DFT results

rutile magnesium difluoride, Ca dopant on a Mg site, 1 in every 8 substituted by PBEsol → calculated largest spacing between adjacent energy levels near the Fermi level 6.780 eV, calculated electronic gap between occupied and empty levels 6.780 eV [experiment: undoped MgF2 (P42/mnm): band gap 12.4 eV (reflectance)]